Calculated properties

In the lab, InTe (P63/mmc) shows a band gap of 1.8 eV (film, 2 layers, scanning tunnelling spectroscopy). PBEsol+D3(BJ) predicts that InTe (P63/mmc) (remark: doubtful: the gap is so narrow that the bands may be crossed or inverted) has a calculated minimum direct band gap of 0.418 eV.
HSE06@PBE gives the barium aluminum hafnium oxide BaAl2HfO6 (R32) (P = 4.5 GPa) a calculated minimum direct band gap of 5.055 eV.
PW91 predicts that B2 MgAg (Pm-3m) has a near-Fermi-level density of states (DOS, window half-width ≈ 0.2 eV) of 0.287 states/eV per atom and a mean Fermi speed of 12.66 10⁵ m/s.
GFN1-xTB (tight binding) gives SnSi2Ge3 (Imm2) (ε_biax = +1.2% in the (001) plane) a frequency of the lowest Γ-point optical mode (negative values denote imaginary frequencies) of 53.92 cm⁻¹.
PBE gives MnFe2CoNi8 (Pmm2) (+1.6% biaxial strain in the (010) plane, other dimensions held) an average nearest-neighbor distance ⟨d_NN⟩ of 2.514 Å, a minimum first-shell coordination distance d_min of Co of 2.488 Å and a maximum distance from Co to its first-shell neighbors of 2.583 Å.
r2SCAN predicts that HgZnSe2 (P3m1) (+2% biaxial strain in the (0001) plane) has a mean atomic volume of 26.7 Å3/atom.
In the lab, unstrained CrVO4 (phase II) shows a band gap of 2.6 eV. WC predicts that CrVO4 (I41md) (+2.25% shear strain between [100] and [001]) has a calculated E_g of 0.00 eV.
In the lab, LiNbO3 (R3c) shows a band gap of 4.0 eV (approximate value). HSE06@PBE predicts that ferroelectric LiNbO3 (R3c) has a calculated E_g of 5.46 eV.